DFT results

monoclinic Al2GaIn2N8Y3 (Cm)
functional: PET-OMAD-S (machine-learned potential)
V/N: 11.9 Å^3/atom

Ta2N (P-31m)
functional: r2SCAN
V/N: 13.3 Å^3/atom

orthorhombic B4MoNb (Immm)
functional: optB88-vdW
V/N: 9.1 Å^3/atom

hexagonal BaS3Ti (P63/mmc)
functional: PBE
V/N: 23.2 Å^3/atom
expt.: volume = 22.92 Å³/atom (diffraction)

hexagonal N2TaV (P-6)
functional: PBE
V/N: 10.7 Å^3/atom

O2Ti-II (Pbcn)
functional: PBEsol
V/N: 10.2 Å^3/atom
expt.: O2Ti (P42/mnm): volume = 10.39 Å³/atom (300 K, diffraction)

orthorhombic Ge4NbTi (Amm2)
functional: MACE-MPA-0 (machine-learned potential)
V/N: 16.3 Å^3/atom

rhombohedral SSb2SeTe (R3m)
functional: r2SCAN+D3(BJ)
V/N: 27.7 Å^3/atom

Sn3SiGe4 (P-43m)
functional: GFN1-xTB (tight binding)
V/N: 26.7 Å^3/atom

CdZnO2 (Pmc21)
functional: MACE-MPA-0+D3(BJ) (machine-learned potential)
V/N: 14.2 Å^3/atom

trigonal SSeTe2Zn4 (P3m1)
functional: SevenNet-l3i5 (machine-learned potential)
V/N: 25.8 Å^3/atom

SnSiGe2 (Cm)
functional: PBEsol
V/N: 24.5 Å^3/atom